DFT results

* tetragonal ordered Mg₀.₅Zn₀.₅S [P4̄m2]: PET-MAD-S 1.6 (machine-learned potential) average volume per atom 21.1 Å^3/atom
* monoclinic In₆Sb₃Te₂Se [C2/m]: r2SCAN average volume per atom 28.2 Å^3/atom
* AlHfIr2 [Fm-3m]: AM05+SOC average volume per atom 15.4 Å^3/atom
* orthorhombic NbAuLi intermetallic [Cmme]: BLYP (remark: doubtful: it relaxed to a cell whose proportions differ from the given one's by over 8%) average volume per atom 17.5 Å^3/atom
* 2H-chromium disulfide: r2SCAN+D3(BJ) average volume per atom 16.3 Å^3/atom
* orthorhombic Cs₄CuBr₃ (cesium copper bromide) [Cmmm]: PBEsol average volume per atom 46.7 Å^3/atom
* tetragonal Sr₂Ca₂Ru₄SiGe₃ [I4mm], +0.8% biaxial strain in the (001) plane: HSE06 average volume per atom 22.0 Å^3/atom
* chalcopyrite CuBSe₂, +1.5% uniaxial strain along [110]: MS-PBEl average volume per atom 17.1 Å^3/atom
* monoclinic Ba₂N₂H [C2/c], -2% biaxial strain in the (001) plane: HSE06 average volume per atom 20.2 Å^3/atom
* rhombohedral BaRh₂Si (barium rhodium silicide) [R3̄m]: SCAN+rVV10 average volume per atom 20.9 Å^3/atom
* tetragonal ordered Ga₀.₂Al₀.₈P [I4̄], -0.5% biaxial strain in the (110) plane: TM average volume per atom 20.1 Å^3/atom
* MgZrIrCo [F-43m], +1.5% biaxial strain in the (110) plane: HSE06 average volume per atom 15.7 Å^3/atom
* tetragonal HfZr₃V₄Ge₄ (hafnium zirconium vanadium germanide) [I4mm]: HISS average volume per atom 16.5 Å^3/atom
* FeB-type hafnium monosilicide: PBEsol average volume per atom 16.7 Å^3/atom; vs observed: volume = 16.97 Å³/atom (diffraction)
* Ta2CrMn3 [R-3m]: PBEsol average volume per atom 12.9 Å^3/atom
* tetragonal BaLa₂ZnO₅ (barium lanthanum zinc oxide) [I4/mcm]: r2SCAN+D3(BJ)-ATM average volume per atom 15.2 Å^3/atom; vs observed: volume = 15.38 Å³/atom (diffraction)
* LaAuOSe [P4/nmm]: SevenNet-l3i5 (machine-learned potential) average volume per atom 20.3 Å^3/atom
* tetragonal V₂Ir₃ intermetallic [I4/mmm]: PET-OMat-S (machine-learned potential) average volume per atom 14.4 Å^3/atom
* beta-cristobalite silicon(IV) oxide [I4̄2d], +1.6% biaxial strain in the (001) plane: PBEsol average volume per atom 15.6 Å^3/atom; vs observed: unstrained SiO2 (P3221): volume = 12.56 Å³/atom (diffraction)
* rhombohedral BeCuAs (beryllium copper arsenide) [R3̄m]: r2SCAN average volume per atom 14.1 Å^3/atom
* tetragonal ordered AlAs₀.₈Sb₀.₂ [I4̄m2]: AM05 average volume per atom 24.2 Å^3/atom
* hexagonal nickel monogermanide [P6₃/mmc]: PBEsol average volume per atom 13.6 Å^3/atom; vs observed: NiGe (Pnma): volume = 13.40 Å³/atom (diffraction)
* tetragonal Zr₃Ti₂Cu intermetallic [P4/mmm]: HSE06 average volume per atom 19.4 Å^3/atom
* orthorhombic VCrPt₄ intermetallic [Pmmm], -1.5% uniaxial strain along [010]: PBEsol average volume per atom 13.9 Å^3/atom